DFT results

At the r2SCAN meta-GGA level, ordered Ba<sub>0.5</sub>Sr<sub>0.5</sub>ZrO<sub>3</sub> in Amm2 shows a volume of 15 Å3/atom. When PbTe (Fm-3m) is measured, the volume is 33.36 Å³/atom (120 K, diffraction). According to CHGNet 0.3.0 (machine-learned potential), rock-salt PbTe in Fm-3m has a volume of 36 Å3/atom. Experiment gives unstrained FeNi (P4/mmm) a volume of 11.49 Å³/atom (diffraction). At the CHGNet 0.3.0 (machine-learned potential) level, tetrataenite (FeNi) ((001) plane strained biaxially by +0.5%) shows a volume of 11 Å3/atom. When unstrained Ba3O9SrTa2 (P63/mmc) is measured, the volume is 16.34 Å³/atom (diffraction). At the GGA-PBEsol level, Ba<sub>3</sub>O<sub>9</sub>SrTa<sub>2</sub> in P-3m1 ((11-20) plane strained biaxially by +0.8%) shows a volume of 16 Å3/atom. According to SevenNet-0 (machine-learned potential), Al<sub>7</sub>As<sub>2</sub>P<sub>3</sub>Sb<sub>2</sub> in R3m ((0001) plane strained biaxially by -4.5%) has a volume of 23 Å3/atom. According to MACE-MPA-0 (machine-learned potential), LaNaO<sub>6</sub>Ti<sub>2</sub> in Pmm2 (at p = 2.5 GPa) has a volume of 12 Å3/atom. According to GGA-PBEsol, Al<sub>4</sub>O<sub>8</sub>Si in C2/m (at p = 1.5 GPa) has a volume of 10 Å3/atom. In the lab, CoSi2 (Fm-3m) at ambient pressure shows a volume of 12.87 Å³/atom (diffraction). At the GGA-PBE level, fluorite-type CoSi<sub>2</sub> in Fm-3m (at p = 5 GPa) shows a volume of 13 Å3/atom. At the SevenNet-l3i5 (machine-learned potential) level, ordered CdSe<sub>0.5</sub>Te<sub>0.5</sub> in R3m shows a volume of 33 Å3/atom. According to GGA-PBEsol, Cd<sub>5</sub>Hg<sub>2</sub>S<sub>6</sub>Te in R3m has a volume of 26 Å3/atom. At the MACE-MPA-0 (machine-learned potential) level, Sr2AlNbO6 in P4/mmm shows a volume of 13 Å3/atom. Experiment gives MgHg (Pm-3m) a volume of 20.35 Å³/atom (diffraction). According to SevenNet-l3i5 (machine-learned potential), MgHg in R-3m (remark: doubtful: it relaxed to a cell whose proportions differ from the given one's by over 8%) has a volume of 23 Å3/atom. Experimentally, Sb (Pm-3m) has a volume of 31.55 Å³/atom (diffraction). According to r²SCAN+rVV10, simple cubic Sb has a volume of 29 Å3/atom. At the GGA-PBE level, Fe<sub>5</sub>PrSn in Pnma shows a volume of 16 Å3/atom. At the PET-OMat-S (machine-learned potential) level, ordered ZnSe<sub>0.5</sub>Te<sub>0.5</sub> in R3m shows a volume of 27 Å3/atom. According to GGA-PBE, ordered YSc<sub>1.5</sub>AlIn<sub>0.5</sub>N<sub>4</sub> in Pmm2 has a volume of 12 Å3/atom. At the r2SCAN meta-GGA level, Sr2InVS6 in Pmm2 (at 8 GPa) shows a volume of 22 Å3/atom. According to PBE+D3(BJ), ordered SnS<sub>0.5</sub>Se<sub>1.5</sub> in P3m1 has a volume of 25 Å3/atom. At the PET-OMAD-S (machine-learned potential) level, Ga3AlP4 in R3m shows a volume of 20 Å3/atom. According to GFN1-xTB (tight binding), In3PAs2 in C2221 has a volume of 28 Å3/atom. According to GGA-PBEsol, CdP<sub>2</sub>Si in R3m has a volume of 21 Å3/atom. As measured, AgMg (Pm-3m) has a volume of 18.00 Å³/atom (diffraction). At the GGA-PBEsol level, B2 AgMg in Pm-3m shows a volume of 18 Å3/atom. According to revPBE, Pb2HfNbO6 in P4/mmm (at 9 GPa) has a volume of 14 Å3/atom. At the GGA-PBE level, La2Ni9Al in Cmmm shows a volume of 15 Å3/atom. According to SevenNet-l3i5+D3(BJ) (machine-learned potential), In4Te2SeS in P3m1 (-3% biaxial strain in the (0001) plane) has a volume of 31 Å3/atom. Experimentally, AlSb (F-43m) has a volume of 28.86 Å³/atom (diffraction). At the GGA-PBE level, AlSb in R-3m shows a volume of 23 Å3/atom. According to GGA-PBEsol, ZrMoO6 in Pmm2 (-3% biaxial strain in the (100) plane) has a volume of 15 Å3/atom. Experiment gives K1.5Na0.5CrO4 (P-3m1) at ambient pressure a volume of 15.96 Å³/atom (diffraction). At the r2SCAN meta-GGA level, ordered K<sub>1.5</sub>Na<sub>0.5</sub>CrO<sub>4</sub> in P-3m1 (at p = 6 GPa) shows a volume of 14 Å3/atom. According to r2SCAN meta-GGA, CMo<sub>2</sub>N<sub>3</sub>Ru<sub>2</sub> in P3m1 has a volume of 10 Å3/atom. According to PET-OMat-S+D3(BJ) (machine-learned potential), ordered Ge<sub>0.5</sub>Si<sub>0.5</sub>O<sub>2</sub> in Fmmm (at p = 12 GPa) has a volume of 18 Å3/atom. In experiments on BrRb (Fm-3m), the volume is 40.65 Å³/atom (diffraction). At the PET-OMAD-S (machine-learned potential) level, CsCl-type BrRb shows a volume of 34 Å3/atom. When unstrained CaPdF6 (R-3) is measured, the volume is 14.18 Å³/atom (diffraction). At the MACE-MPA-0 (machine-learned potential) level, CaPdF6 in R-3 (-1% biaxial strain in the (0001) plane) shows a volume of 16 Å3/atom.